Calculated properties

DFT (PBE) gives Ag<sub>3</sub>Al<sub>7</sub>Co<sub>4</sub> (P3m1, No. 156) (in the unit cell of Co<sub>4</sub>Cu<sub>3</sub>Al<sub>7</sub>) (remark: doubtful) a spin polarization near the Fermi level of -24.82 %.

DFT (PBEsol) predicts that O<sub>6</sub>Sr<sub>2</sub>TiV (P4/mmm, No. 123) has a net spin moment of 0.06 Bohr magnetons per atom.

DFT-LDA predicts that germanium(IV) selenide (P-3m1, No. 164) has a C13 of 36.30 GPa, a C33 of 30.36 GPa, a C44 of 10.79 GPa and a Voigt-Reuss-Hill Poisson ratio ν<sub>VRH</sub> of 0.325.

RPBE predicts that Co<sub>6</sub>Pb<sub>3</sub>Si<sub>3</sub>Ti (P3m1, No. 156) has a D(E) averaged from about 0.4 eV below to about 0.4 eV above E<sub>F</sub> of 1.017 states/eV per atom.

DFT (PBEsol) predicts that Ni<sub>2</sub>Pd (P-3m1, No. 164) (uniaxial strain ε = +1% along [0001]) has a lattice parameter a of 2.594 angstrom, a lattice constant c of 6.228 angstrom, a crystal density of 10.24 g/cm³, a nearest-neighbor distance averaged over all atoms of 2.484 angstrom, a minimum first-shell distance around Pd of 2.594 angstrom and a d<sub>max</sub> from Pd to its first coordination shell of 2.627 angstrom.

MACE-MPA-0 (machine-learned potential) predicts that hcp scandium has an atomic volume of 24.3 Å³/atom. Experimentally, it has a volume of 24.81 Å³/atom (diffraction).

DFT (PBEsol) gives HfPdSiZr (Pm, No. 6) a D(E) averaged from about 0.2 eV below to about 0.2 eV above E<sub>F</sub> of 0.711 states/eV per atom.

GFN1-xTB (tight binding) predicts that a two-dimensional crystal of carbon (uniaxial ΔL/L<sub>0</sub> = -1% along the in-plane direction orthogonal to a shortest lattice vector) has a theoretical energy band gap of 0.00 eV.

DFT-LDA gives CaCdNi<sub>4</sub>O<sub>8</sub> (F-43m, No. 216) a lattice parameter a of 8.394 angstrom, a crystal density of 5.786 g/cm³ and a nearest-neighbor distance averaged over all atoms of 1.958 angstrom.

PET-OMAD-S (machine-learned potential) gives CdO<sub>3</sub>Zn<sub>2</sub> (Imm2, No. 44) ((100) plane strained biaxially by -0.75%) an atomic volume of 13.0 Å³/atom.

DFT (PBEsol) predicts that Au<sub>5</sub>Cu<sub>3</sub>Sn<sub>8</sub> (P2/m, No. 10) (uniaxial strain ε = +2% along [001]) has an atomic volume of 21.1 Å³/atom.

SevenNet-0 (machine-learned potential) predicts that O<sub>3</sub>ScY (R-3, No. 148) has a formation energy per atom of -3.55 eV per atom.